DFT results

| compound | symmetry | case | theory | remark | result | experiment |
|---|---|---|---|---|---|---|
| Mo1 Se1 Te1 | R3m | - | r2SCAN+D3(BJ)-ATM | - | effective mass of electrons 0.61 mₑ | - |
| Co5 Pd3 | C2/m | - | WC | - | magnetic moment 1.22 μB per atom | - |
| F2 H2 Li1 Lu1 | R3m | - | mBJ | - | calculated energy band gap 6.86 eV | - |
| cadmium telluride (CdTe) | - | - | bond-order (force field) | without LO-TO splitting | highest optical phonon frequency at Γ 184 1/cm | highest zone-centre phonon = 141 cm⁻¹ (Raman scattering) |
| lead metastannate (PbSnO₃) | P4mm | - | PBEsol | - | softest optical mode frequency at q = 0 (negative if unstable) -65.92 1/cm | - |
| Ge1 Mo1 Si5 W2 | I4mm | - | PBEsol | - | volume per atom 13.6 A^3/atom | - |
| ordered In₀.₇₅Al₀.₂₅P | R3m | - | PBEsol | - | formation energy per atom -0.28 eV/atom | - |
| Co1 Fe3 | Pmm2 | - | rSCAN | - | D(E) averaged from about 0.2 eV below to about 0.2 eV above E_F 1.347 states/eV per atom; ⟨v_F⟩ 2.791 10⁵ m/s | - |
| MoNb2N3 | C2/m | - | SevenNet-l3i5 (machine-learned potential) | doubtful: it relaxed to a cell whose proportions differ from the given one's by over 8%; without LO-TO splitting | highest optical phonon frequency at Γ 581 1/cm | - |
| Al2 As1 Bi1 | P3m1 | - | PBEsol | without LO-TO splitting | highest optical phonon frequency at Γ 349 1/cm | - |
| Bi1 Fe3 Ga1 | R3̄m | - | PBE | - | formation energy per atom 0.11 eV/atom | - |
| As2 Ga1 In4 P3 | R3m | -1.2% biaxial strain parallel to (0001) | PBEsol | - | lattice parameter a 4.105 Å; lattice parameter c 51.40 Å; ρ 5.125 g cm⁻³; avg. NN distance r_NN 2.511 Å; shortest center-to-vertex distance in the As coordination polyhedron 2.445 Å; maximum first-shell bond length around arsenic 2.620 Å | - |
| CrAlBr6 | - | sheet, on the lattice of CrFeBr6 | PBEsol | - | highest spin moment of any atom 2.729 Bohr magnetons | - |
| ordered Zr₀.₂Ti₀.₈N | Immm | -1% biaxial strain parallel to (001) | PET-OMAD-S (machine-learned potential) | - | energy relative to the unstrained structure 3.054 meV per atom; average in-plane stress (σ_xx + σ_yy)/2 (tensile > 0) -5.132 GPa | - |
| CaMgTe2 | P3m1 | - | PBEsol | without LO-TO splitting | highest optical phonon frequency at Γ 244 1/cm | - |
| ordered CdS₀.₅Se₀.₅ | Pm | - | BLYP | - | formation energy per atom -0.74 eV/atom | - |